{"formula": "Ga4 Sb2 Se1 Sn1", "sg": "I-42m, #121", "xc": "r2SCAN+rVV10", "volume [Å^3/atom]": 27.5}
{"formula": "Cs8 Se3 Te1", "sg": "Pm, #6", "xc": "r2SCAN meta-GGA", "E_form [eV/atom]": -1.27}
{"formula": "Ba2Sm2MnFe2ScO11", "sg": "P21", "xc": "r2SCAN meta-GGA", "remark": "4f moments left out", "magnetic moment [Bohr magnetons per atom]": 0.00}
{"formula": "VO (vanadium monoxide)", "sg": "Pmmn, #59", "case": "transition: Néel", "xc": "r2SCAN+U fit to orders", "mean-field Néel temperature T_N from energy mapping [K]": 1163, "θ_CW (fit to energies of magnetic configurations) [K]": -2249, "spin-wave bandwidth (total-energy mapping method) [meV]": 222, "spin-wave velocity v_sw from exchange constants fitted to different magnetic orders [km s⁻¹]": 62.6}
{"formula": "C1 O7 Ta2", "sg": "P-1, #2", "xc": "r2SCAN+rVV10", "volume [Å^3/atom]": 12.5}
{"formula": "Ca1 Fe3 La1 O7", "sg": "P21, #4", "xc": "r2SCAN meta-GGA", "magnetic moment [Bohr magnetons per atom]": 0.00}
{"formula": "CuO", "sg": "Pbcm", "xc": "r2SCAN+U+rVV10", "bulk modulus K [GPa]": 128}
{"formula": "Th2SbTe", "sg": "Fm-3m", "xc": "r2SCAN+rVV10", "rigidity modulus [GPa]": 54, "elastic modulus [GPa]": 134}
{"formula": "K3 O3 Ru1", "sg": "P42/mnm, #136", "xc": "r2SCAN meta-GGA", "crystal density [g/cm³]": 3.46, "ΔE vs. competing phases [meV atom⁻¹]": -25, "cohesive energy of the solid [eV/atom]": 3.87}
{"formula": "F13 Ge2 Sc2 Te1", "sg": "P21/c, #14", "xc": "r2SCAN+rVV10", "crystal density [g/cm³]": 4.23, "ΔE vs. competing phases [meV atom⁻¹]": 47, "cohesive energy of the solid [eV/atom]": 4.87}
{"formula": "chalcopyrite AgGaS2", "sg": "I-42d", "xc": "HSE06 hybrid DFT", "computed band gap E_g [eV]": 2.25, "measured": "band gap = 2.73 eV"}
{"formula": "As4 W1 Zn3", "sg": "P-43m, #215", "xc": "r2SCAN+rVV10", "magnetic moment [Bohr magnetons per atom]": 0.00}
{"formula": "Mg2 O3 Sr1(0 1 0) slab", "sg": "Immm, #71", "xc": "r2SCAN+rVV10", "surface energy σ [J m⁻²]": 1.24}
{"formula": "MoO (molybdenum monoxide)", "sg": "P41, #76", "xc": "r2SCAN meta-GGA", "crystal density [g/cm³]": 7.82, "ΔE vs. competing phases [meV atom⁻¹]": 108, "cohesive energy of the solid [eV/atom]": 5.71}
{"formula": "LuFe4Si2", "sg": "Pnnm", "case": "(110) surface", "xc": "r2SCAN meta-GGA", "surface energy σ [J m⁻²]": 2.12}
{"formula": "As1 Cu3 Te4", "sg": "Cm, #8", "xc": "r2SCAN+rVV10", "volume [Å^3/atom]": 24.6}
{"formula": "Al3 Pt2 V1", "sg": "P-3m1, #164", "xc": "r2SCAN meta-GGA", "crystal density [g/cm³]": 9.36, "ΔE vs. competing phases [meV atom⁻¹]": 23, "cohesive energy of the solid [eV/atom]": 5.38, "total DOS at the Fermi energy [per eV per atom]": 0.32}
{"formula": "SrRh2Se4", "sg": "Pmmn", "xc": "r2SCAN meta-GGA", "magnetic moment [Bohr magnetons per atom]": 0.00}
{"formula": "B1 C1 Cr3", "sg": "Cmcm, #63", "xc": "r2SCAN meta-GGA", "rigidity modulus [GPa]": 170, "elastic modulus [GPa]": 402}
{"formula": "Fe2 Ge1 Ni3 O8", "sg": "R-3m, #166", "xc": "r2SCAN+U", "magnetic moment [Bohr magnetons per atom]": 0.29}
{"formula": "Ba1 Mn1 Sb1 Se4", "sg": "P-1, #2", "xc": "r2SCAN meta-GGA", "maximum on-site magnetic moment [μ_B]": 4.19, "net magnetization [T]": 0.00, "energy gain of the FM state over the most stable alternative spin configuration [meV per magnetic atom]": -20}
{"formula": "B16 Rh9 Sc5 Y4 Zr2", "sg": "P6/mmm, #191", "xc": "r2SCAN meta-GGA", "magnetic moment [Bohr magnetons per atom]": 0.00}
{"formula": "La4 O9 Y2(3 1 -3) slab", "sg": "C2/m, #12", "xc": "r2SCAN meta-GGA", "surface energy σ [J m⁻²]": 0.98}
{"formula": "alpha-Al2O3", "sg": "R-3c", "xc": "first-order quasi-harmonic phonons in HSE06 (with r2SCAN's k-mesh correction)", "vibrationally corrected HSE06 volume V at room temperature [Å^3/atom]": 8.56, "absolute ratio of negative- to positive-Grüneisen mode contributions to thermal expansion at room temperature (HSE06) [%]": 0.00, "measured": "volume = 8.47 Å³/atom (300 K, diffraction)"}